We ran HSE06 on HgCu2SiSeS3 (Pmn21) and found that its magnetic moment per atom is 0.00 Bohr magnetons per atom.

When BeZnTe2 (P-4m2) is calculated with r2SCAN, the E_f is -0.50 eV per atom.

When Ga3ZnMg3(010) (C2/m) is calculated with r2SCAN, the surface energy per unit area is 0.86 J/m².

When Rb2S3 (Cmc21) is calculated with PBEsol, for one domain at 0 K, the unsigned longitudinal piezoelectric modulus d in the c direction is 3.4 pC/N.

When Tl2Pd4Ba (I4/mcm) is calculated with r2SCAN, with independent particles, the k_film(193 nm) is 1.46 and the film n at 193 nm is 1.30.

When RuNbB (Pmma) is calculated with r2SCAN, the bulk modulus B_0 is 288 GPa.

We ran Boltzmann equation in r2SCAN on ZnSrBr4 (I41/a) and found that its relative coherence contribution to the lattice thermal conductivity at 300 K (r2SCAN) is 22.3 %, its max/min LTC anisotropy at 300 K (DFT-r2SCAN + BTE) is 1.53, its smallest eigenvalue of the κ_L tensor at 300 K (r2SCAN-BTE) is 0.60 W m-1 K-1, its average frequency-normalised phonon broadening at 300 K at the r2SCAN level is 3.9 % and its Tr(κ_L)/3 at 300 K from DFT (r2SCAN) and the Boltzmann transport equation is 0.81 W m-1 K-1.

When InMg2CuSe4 (Cm) is calculated with r2SCAN, the calculated energy gap is 0.23 eV.

We ran r2SCAN+rVV10 on GaHo4Se3 (I4/mmm) and found that its mean atomic volume is 23.5 Å^3/atom.

We ran r2SCAN on Al2Mo3Si4 (C222) and found that its r2SCAN resistivity of a square wire of width 8 nm at 300 K is 46.3 μΩ cm.

We ran r2SCAN on wurtzite GaN (P63mc) and found that its mean atomic volume is 11.4 Å^3/atom. As measured, it has a volume of 11.52 Å³/atom (diffraction).

We ran r2SCAN on Ni9Mn2Nb (P4/mmm) and found that its E_f is -0.21 eV per atom.

When Au2Mg3(001) (I4/mmm) is calculated with r2SCAN, the work function is 3.17 eV.

We ran a thermal average over PBEsol's bands (fitted to HSE06's, with spin-orbit coupling) on Cu3TaTe4 (P-43m) and found that its HSE06 conductivity effective mass of electrons is 1.492 mₑ.

We ran r2SCAN on Ni7Ca2 (R-3m) and found that its ratio of the second-largest to the largest principal plasma energy is 1, its integrated solar absorptance A_sol of an optically flat surface is 37 %, its visible light transmission (VLT) at 200 nm film thickness is 0.00 %, its plasmonic FOM (−Re ε/Im ε) at 555 nm is 0.43, its R at 555 nm is 60 % and its absolute reflectance anisotropy between polarizations at 555 nm is 7 points.

We ran r2SCAN+DMFT at 600 K with a fixed double counting, paramagnetic, with an assumed rate for phonons on Mo5Fe3N8 (C2/m) (double counting: fixed, bands: r2scan, kelvin: 600) and found that its electrical resistivity ρ of the paramagnetic phase at 600 K from DMFT is 212 μΩ cm and its thermopower S (DMFT, PM phase, 600 K) is 8.3 μV K⁻¹.

When SnBaK2Te4 (I-42m) is calculated with r2SCAN, the bulk modulus B_0 is 18 GPa.

When SnSrO3 (R-3) (temperature: 300) is calculated with Boltzmann equation in PET-MAD, on a structure that the potential relaxed and DFT didn't, the off-diagonal share of the lattice thermal conductivity at 300 K in an MLIP-based BTE calculation is 4.38 %, the four-phonon scattering fraction for heat-carrying phonons at 300 K (BTE, MLIP) is 6.0 %, the MFP below which phonons contribute 50% of κ_lat at 300 K (ML potential, BTE) is 48.7 nm, the κ_L along a at 300 K (MLIP, BTE) is 6.95 W m-1 K-1, the κ_L along b at 300 K (BTE, MLIP) is 6.95 W m-1 K-1 and the c-axis κ_lat at 300 K from Boltzmann transport with a machine-learned force field is 5.91 W m-1 K-1. In experiments on SnSrO3 (Pnma), the thermal conductivity is 4.5 W/(m K) (polycrystal, 295 K).

When RuCoEr (Imma) is calculated with r2SCAN, the bulk modulus B_0 is 141 GPa.

When HgNO3 (P21) (element: N, hole: whole) is calculated with r2SCAN, with a whole hole, the first inflection point of the N K-edge with a full core hole is 404.6 eV, the position of the lowest-energy peak in the nitrogen K-edge X-ray absorption spectrum calculated with a full 1s core hole is 405.0 eV, the cross-section σ at the first nitrogen K-edge NEXAFS peak with a full 1s hole is 6.234 Mb and the energy of the strongest N K-edge peak (full core hole) is 405.0 eV.

We ran r2SCAN+U+rVV10 on Ga2Si2O7 (C2/m) (no spin) and found that its density is 4.50 g/cc.

When Pd2Th5 (C2/c) is calculated with r2SCAN, the E_f is -0.39 eV per atom.

When Cu2GeTe2Se (Imm2) is calculated with r2SCAN, intrinsic part, bands filled at 300 K, the σ_SH (r2SCAN, spin ∥ spin current) is 23 ħ/e S/cm and the spin Hall conductivity σ_SH from the r2SCAN meta-GGA is 67 ħ/e S/cm.

When SmSrBaSbO6 (F-43m) is calculated with HSE06 (remark: 4f levels left out), the calculated direct band gap is 5.45 eV.

When O1-NiO2 (P-3m1) is calculated with r2SCAN+U+rVV10, the magnetic moment per atom is 0.00 Bohr magnetons per atom.

We ran r2SCAN on BeHgTe2 (I-42d) and found that its largest eigenvalue of κ_lat (r2SCAN, phonon BTE, T = 300 K) is 1.75 W m-1 K-1.

When the (001) surface of TiAl2 (I41/amd) is calculated with r2SCAN, the work function is 4.32 eV.

When Mo3Li4O8 (C2) is calculated with r2SCAN+U, the calculated Kane energy E_P of the lowest direct interband transition is 0.01 eV, the calculated energy of the absorption threshold above the fundamental gap is 0.50 eV, the Δn(589 nm) is 0.372 and the refractive index at 589 nm is 2.33.

When Pt2LaSi2(101) (P4/nmm) is calculated with r2SCAN, the work function is 2.97 eV.

When Al3CuP2Se2(001) (P-4m2) is calculated with r2SCAN, the ionisation energy is 6.08 eV.

We ran r2SCAN on VY3O6(11-23) (R-3) (remark: may be polar) and found that its surface energy per unit area is 1.31 J/m².

When TaNi2Te2 (Pnma) is calculated with r2SCAN+rVV10, the mean atomic volume is 19.8 Å^3/atom. Measurements on TaNi2Te2 (Pnma) find a volume of 19.68 Å³/atom (diffraction).